Calculated properties

[PBE0] In₂Ga₃As₅ (space group I4̄m2): theoretical E_gap = 1.4 eV [expt.: Ga0.6In0.4As (alloy, F-43m): band gap = 0.9 eV (polycrystal, direct, n-type, extrapolated to 0 K, optical absorption)]
[GW (G₀W₀@PBE)] AlN (aluminum nitride) (space group Fm3̄m), -1% [111] uniaxial strain: theoretical E_gap = 5.9 eV [expt.: unstrained AlN (wurtzite, P63mc): band gap = 6.0 eV (300 K)]
[MS2] HfSiTe, sheet, +2% biaxial strain in its plane: theoretical E_gap = 0.0 eV
[optB88-vdW] TaNb₄CN₄ (space group Amm2), [010], [100] shear strain component = +2.25%: theoretical E_gap = 0.0 eV
[DFT-LDA] TiRh (space group P4/nmm): theoretical E_gap = 0.0 eV [expt.: TiRh (phase not stated): band gap = 0 eV (a metal, no gap)]
[SCAN] TiSn₂S₃Se₃, 2D sheet, uniaxial strain of -1% parallel to the shortest primitive vector: theoretical E_gap = 0.3 eV
[HSE03] Ga₂GeSiO₇ (space group Cm): theoretical E_gap = 4.7 eV
[HSE06 hybrid DFT] TiTaO4 (space group P-421m): theoretical E_gap = 1.7 eV
[DFT (PBEsol)] SnGeS₂Se₂, 2D sheet: theoretical E_gap = 0.4 eV
[r2SCAN+rVV10] GeSSe (space group P3m1): theoretical E_gap = 0.3 eV
[DFT (PBEsol)] GaAlO₃ (space group Cm), -1.5% isotropic strain within the (001) plane: theoretical E_gap = 3.3 eV [expt.: GaAlO3 (alloy, R-3c): band gap = 6.45 eV (film, XPS energy-loss onset)]
[DFT (PBE)] GaAl₂N₃ (space group P3m1), P3m1 atomic arrangement with 33% mixed pairs: theoretical E_gap = 3.3 eV [expt.: GaAl2N3 (alloy, P63mc): band gap = 4.87 eV (film, optical transmittance and reflectance)]